| Crystal | Space group | System | Functional | Work function Φ [eV] | experiment |
|---|---|---|---|---|---|
| Ag6ZnIn2 | P42/mnm | (211) surface | r2SCAN | 4.18 | - |
| TaRu2 | Pnma | (013) surface | r2SCAN | 4.68 | - |
| Ti4Al3 | P6/mmm | (21-30) surface | r2SCAN | 4.00 | - |
| SrIn2As2 | P63/mmc | (10-10) surface | r2SCAN+rVV10 | 3.40 | - |
| orthorhombic Ag$_{3}$Au$_{5}$ (221) surface | Cmmm, no. 65 | - | r2SCAN | 4.86 | - |
| trigonal Pt$_{2}$In$_{3}$ (11-20) surface | P-3m1, no. 164 | - | r2SCAN+rVV10 | 4.65 | - |
| La2Pt4Al3 | Cmce | (041) surface | r2SCAN | 3.48 | - |
| EuGe2-type BaSi$_{2}$ (11-22) surface | - | - | r2SCAN | 2.96 | - |
| chi-Fe$_{5}$C$_{2}$ (100) surface | - | - | r2SCAN | 4.22 | - |
| orthorhombic ZrTaSb (001) surface | Pnma, no. 62 | - | r2SCAN | 4.01 | - |
| perovskite SrIrO$_{3}$ (210) surface | Pnma, no. 62 | - | r2SCAN | 4.62 | SrIrO3 (orthorhombic perovskite, Pnma): work function = 5.3 eV (film, XPS secondary electron cut-off) |
| monoclinic Y$_{2}$PdGa (111) surface | P2$_{1}$/m, no. 11 | - | r2SCAN | 3.47 | - |
| orthorhombic SrAg$_{4}$Ge$_{2}$ (041) surface | Cmmm, no. 65 | - | r2SCAN | 3.75 | - |
| Y3U2O10 | C2/m | (111) surface | r2SCAN | 4.78 | - |
| tetragonal PtAu (100) surface | P4/mmm, no. 123 | - | r2SCAN | 5.38 | - |
| Ti4SiC2 | Cmcm | (011) surface | r2SCAN | 4.08 | - |